Q: What does hybrid DFT (HSE06) give for SnSb₂Te₄ (space group R3̄m)?
A: The calculated bandgap is 0.3 eV.

Q: What does DFT (PBEsol) give for the (110) face of chalcopyrite AgInTe₂ (9.3 Å thick film)?
A: The calculated bandgap is 0.9 eV.
As measured, bulk AgInTe2 (I-42d) has a band gap of 0.96 eV.

Q: What does HSEsol give for a sheet of Pd2TeSe3 (space group P21) (1 layer)?
A: The calculated bandgap is 2.1 eV.

Q: What does WC give for YH₃O₃ (space group P6₃/m)?
A: The calculated bandgap is 4.0 eV.

Q: What does PBE+D4 give for the (110) face of Li₄BaN₂ (space group I4₁/amd) (4.1 Å thick film) (remark: doubtful: the gap is so narrow that the bands may be crossed or inverted)?
A: The calculated bandgap is 0.1 eV.

Task: estimate the HSE06@PBE result for the (010) face of monoclinic NaOH (8.4 Å thick film).
Answer: calculated bandgap 4.3 eV

Task: estimate the revPBE+D3(BJ) result for the (100) face of Cu₃In₂AlO₆ (space group C2/m) (7.0 Å thick film) (remark: doubtful: the gap is so narrow that the bands may be crossed or inverted).
Answer: calculated bandgap 0.1 eV

Task: estimate the LAK result for HfSnS₄ (space group P2/m).
Answer: calculated bandgap 0.7 eV